Computed values

Mg2NiH4 (Imm2)
functional: the RPA on a reaction (on r²SCAN's orbitals)
energy required to liberate one H2 molecule at the RPA level: 0.46 eV per molecule

(114) SmCuP2 surface (No. 139)
functional: r2SCAN meta-GGA
vacuum work function: 4.0 eV

CuIn3P2Te2 (No. 115)
functional: AFQMC on cohesion (against r²SCAN)
auxiliary-field quantum Monte Carlo correction to the cohesive energy: 0.09 eV/atom

Sr3Ge4P6 (No. 11)
functional: DD-r²SCANH with spin-orbit coupling
theoretical VBM–CBM gap: 1.2 eV

potassium plumbite (K2PbO2) (No. 2)
functional: DD-r²SCANH with spin-orbit coupling
energy by which the lowest direct gap exceeds the band gap with the DD-r2SCANH functional: 0.00 eV

Ga3AlN4 (Pm)
functional: r2SCAN meta-GGA
K0: 201 GPa

cesium tetrathioarsenate (Cs3AsS4) (No. 217)
functional: AFQMC on cohesion (with the RPA's size correction)
AFQMC atomization energy per atom: 3.212 eV/atom
proportion of the cohesion energy arising from correlation effects: 45 %

PrEr3S6 (No. 11), U: 5, valence: 3, element: Pr
functional: r²SCAN+U, with Pr³⁺ and U = 5 eV
remark: with that U on Pr alone
r2SCAN+U energy of the highest occupied 4f state: -3.8 eV
lowest empty 4f level in r2SCAN+U: 2.3 eV

NaBaBi (No. 189)
functional: r2SCAN meta-GGA
cell volume per atom: 37 A^3/atom
measured: volume 36.16 Å³/atom (diffraction)

L10 MnIr (P4/mmm)
functional: r2SCAN meta-GGA
G: 151 GPa
Young modulus: 370 GPa

potassium magnesium hydride (KMgH3) (No. 221)
functional: HSE06 hybrid DFT
theoretical min. direct gap: 5.85 eV

Rb2Ba(CO3)2 (No. 166)
functional: r2SCAN meta-GGA
magnetic moment: 0.0 μ_B/atom

Fe9Ga7O24 (P1)
functional: r2SCAN meta-GGA
magnetic moment: 0.1 μ_B/atom

As4S (No. 51)
functional: HSE06 hybrid DFT
theoretical VBM–CBM gap: 0.8 eV

HfMoN2 (No. 62)
functional: HSE06 hybrid DFT
density: 11.73 g/cm^3
signed distance to the hull of all other phases (positive above): -1 meV atom⁻¹

(100) antiperovskite Co3InN surface
functional: r2SCAN meta-GGA
surface energy per unit area: 1.4 J m⁻²

Ti2ON (No. 123)
functional: r2SCAN meta-GGA
formation energy: -2.2 eV/atom

silver chromium disulfide (AgCrS2) (No. 160)
functional: r2SCAN meta-GGA
formation energy: -0.7 eV/atom

Sc2IrO6 (No. 150)
functional: HSE06 hybrid DFT
formation energy: -2.3 eV/atom

spinel ZnCr2Se4
functional: r2SCAN meta-GGA
cell volume per atom: 21 A^3/atom

GaSI (No. 29)
functional: optB86b-vdW
cell volume per atom: 30 A^3/atom

Ca5Al2Sb6 (No. 55)
functional: r²SCAN+rVV10
theoretical VBM–CBM gap: 0.4 eV
measured: band gap 0.5 eV

ordered Cd0.25Zn0.75Se (No. 215)
functional: HSE06 hybrid DFT
formation energy: -0.8 eV/atom

ZrV (No. 227)
functional: r2SCAN meta-GGA
density: 6.50 g/cm^3
signed distance to the hull of all other phases (positive above): 55 meV atom⁻¹
cohesive energy of the solid: 5.13 eV/atom
DOS at the Fermi level: 1.38 per eV per atom